DFT results

Nb6CrGa [Pm-3]; r2SCAN; computed band gap 0.00 eV
Cu3B2P2O9(HPO4)(OH)2 [Cc]; HSE06; computed band gap 3.71 eV
Ti5C4O [C2/m]; r2SCAN; computed band gap 0.00 eV
LaFeC [C2/m]; r2SCAN; computed band gap 0.00 eV
SrI2 [Pnma]; r²SCAN+rVV10; computed band gap 4.13 eV
Cu3PSe4 [I-42m]; HSE06; computed band gap 0.95 eV [lab value: Cu3PSe4 (Pmn21): band gap = 1.35 eV (optical band gap)]
C7H8N2O4 [P-1]; HSE06; computed band gap 3.72 eV
Y6RuS4 [Cmcm]; r2SCAN; computed band gap 0.00 eV